First-principles data

With HISS, we obtain for monoclinic K$_{3}$BAs$_{2}$ [C2/c, monoclinic] a theoretical band gap of 2.25 eV.

Calculations on hexagonal NbTi$_{3}$Hf$_{2}$N$_{6}$ [P$\bar{6}$m2, hexagonal] with DFT (r2SCAN) yield a theoretical band gap of 0.00 eV.

With hybrid DFT (HSE06), we obtain for AcKSe2 [R-3m] (-1% biaxial strain in the (0001) plane) a theoretical band gap of 3.27 eV.

Calculations on MgBeGe2Sb4 [I-4] with SCAN0 yield a theoretical band gap of 1.18 eV.

Calculations on orthorhombic Zr$_{4}$N$_{3}$O [Cmmm, orthorhombic] with r2SCAN+SOC yield a theoretical band gap of 0.00 eV.

Calculations on Be4ZrTi [Immm] (-0.5% biaxial strain in the (001) plane) with HISS yield a theoretical band gap of 0.00 eV.

Calculations on rhombohedral silicon monophosphide [R3m, rhombohedral] (at 2 GPa) with HSE06+D3(BJ) yield a theoretical band gap of 0.43 eV. Experimentally, SiP (Cmc21) at ambient pressure has a band gap of 1.71 eV.

With hybrid DFT (HSE06), we obtain for tetragonal AlGa$_{2}$Ba$_{2}$Si [P$\bar{4}$m2, tetragonal] a theoretical band gap of 0.00 eV.